DFT results

crystal	symmetry	case	theory	remark	volume [Å³/atom]	experiment
BiSb3Se6	R3m	-	PBE+D3(BJ)	-	26.6	-
simple cubic Sb	-	at 1.5 GPa	rSCAN	doubtful: the k-mesh, or the interpolation on it, may be too coarse	28.9	Sb (Pm-3m) at ambient pressure: volume = 31.55 Å³/atom (diffraction)
TaWMo2P4	Pmm2	-0.8% biaxial strain in the (001) plane	RPBE	-	15.0	-
Te2MoO9	Cmmm	-	SevenNet-l3i5 (machine-learned potential)	-	15.1	-
La3Sc	Imm2	+2.4% uniaxial strain along [010]	DFT-r2SCAN	-	34.7	-
Mg8S7Se	P3m1	-	DFT-PBE	-	23.5	-
CdAl2GeO6	R3	-	SevenNet-l3i5 (machine-learned potential)	-	10.0	-
LiAuTe	Cmcm	-	PET-OMat-S (machine-learned potential)	doubtful: it relaxed to a cell whose proportions differ from the given one's by over 8%	24.7	-
Hg4SnGeSe8	C2	+1.2% uniaxial strain along [010]	PET-OMAD-S (machine-learned potential)	-	27.0	-
GePb3C3Sn	Pm	-1% biaxial strain in the (100) plane	DFT-PBE	-	21.8	-
MgZnSn2O6	R3	-1.2% biaxial strain in the (0001) plane	rigid-ion Morse (force field)	-	11.2	-
MnNiP	P-62m	-0.8% biaxial strain in the (0001) plane	DFT-PBE	-	11.3	-
Bi-IV	Cmce	+1% biaxial strain in the (001) plane	PET-OMat-S (machine-learned potential)	-	32.7	unstrained Bi (R-3m): volume = 35.07 Å³/atom (78 K, diffraction)
K2SnF6	P-3m1	-	SevenNet-0 (machine-learned potential)	-	16.5	-
Fe2Co3PdNi2	Pmm2	-	PET-OMat-S (machine-learned potential)	-	11.7	-
Na2CoRuO4	C2/m	+0.8% biaxial strain in the (100) plane	PET-OMat-S (machine-learned potential)	-	11.2	-
NiCu4	R-3m	+2.4% uniaxial strain along [0001]	DFT-PBEsol	-	11.2	-
Pt3Ge2	Cmcm	-	DFT-PBEsol	-	16.0	Pt3Ge2 (Pnma): volume = 15.83 Å³/atom (diffraction)
Mg4GeSiO8	P3m1	+2.25% biaxial strain in the (10-10) plane	rigid-ion Morse (force field)	-	11.4	-
AlGa3N4	Pc	-	DFT-PBE	-	11.5	-
YLuAl2O6	P-3m1	+1.2% uniaxial strain along [0001]	SCAN	-	11.5	-
Pb8Se7Te	C2/m	-1% biaxial strain in the (100) plane	DFT-r2SCAN	-	29.8	-
TiPtSiGe	Pmc2_1	+3% biaxial strain in the (001) plane	DFT-PBEsol	doubtful: it relaxed to a cell whose proportions differ from the given one's by over 8%	15.9	-
SnGe6Si3	Cm	+1.2% uniaxial strain along [100]	DFT-PBEsol	-	23.1	-